DFT results

CaAuAs [P-6m2], +1.5% uniaxial strain along [1-100]
functional: DFT-PBEsol
computed energy gap: 0.00 eV

gamma-InSe [No. 160], +3% uniaxial strain along [1-100]
functional: r2SCAN+D3(BJ)
computed energy gap: 0.59 eV
experiment: unstrained InSe (layered bulk crystal, polytype not specified, R3m): band gap = 1.35 eV (optical transmission)

HgPbSSe [No. 186]
functional: DFT-HSE06
computed energy gap: 1.13 eV

MnPd5 [No. 189], +4.5% shear strain between [1-100] and [11-20]
functional: DFT-r2SCAN
remark: not the ground state
computed energy gap: 0.00 eV

hexagonal FeGe [No. 191], -3.6% uniaxial strain along [1-100], other dimensions held
functional: DFT-HSE06
computed energy gap: 0.00 eV
experiment: unstrained FeGe (hexagonal kagome (CoSn type), P6/mmm): band gap = 0 eV (metallic, no gap)

Ti4V2C3 [No. 157]
functional: DFT-PBEsol
computed energy gap: 0.00 eV

HfSi2S6 [No. 162]
functional: HSE06+D3(BJ)
computed energy gap: 1.88 eV

BeZnTeSe [No. 26]
functional: PBEsol+D3(BJ)
computed energy gap: 1.53 eV

Zr6Ti4CuAg [No. 139]
functional: HISS
computed energy gap: 0.00 eV

SrCuSn2Si [No. 107]
functional: optB86b-vdW
computed energy gap: 0.00 eV

BaCaPH [No. 186]
functional: TASK
computed energy gap: 2.95 eV

MgCdHgZnTe4 [No. 6]
functional: DFT-HSE06
computed energy gap: 1.53 eV

Mg4PdAg2 [No. 166]
functional: rev-vdW-DF2
computed energy gap: 0.00 eV

Co2Si [No. 225]
functional: r2SCAN+SOC
computed energy gap: 0.00 eV
experiment: Co2Si (Pnma): band gap = 0 eV (metallic, no gap)

AlB2N3 [No. 119], at 6 GPa
functional: PBE0-1/3
computed energy gap: 6.05 eV

Rh2PtGa [No. 123]
functional: r2SCAN+SOC
computed energy gap: 0.00 eV

LiYPtSi [F-43m]
functional: WC
computed energy gap: 1.00 eV

Li4H2O2BrCl [Pm]
functional: DFT-PBEsol
computed energy gap: 3.85 eV

Hf3WSe5Te3 [P3m1]
functional: DFT-HSE06
computed energy gap: 0.00 eV

AgTl2AsTe2 [No. 119]
functional: HSE12s
computed energy gap: 0.00 eV

WRuIr2 [Ama2]
functional: DFT-PBEsol
computed energy gap: 0.00 eV

ZnAl6SiN8 [No. 111]
functional: HISS+SOC
computed energy gap: 4.40 eV

LuInGa2N4 [No. 82]
functional: DFT-HSE06
computed energy gap: 2.59 eV

Be2ZnAs2 [P3m1]
functional: N12-SX
computed energy gap: 0.00 eV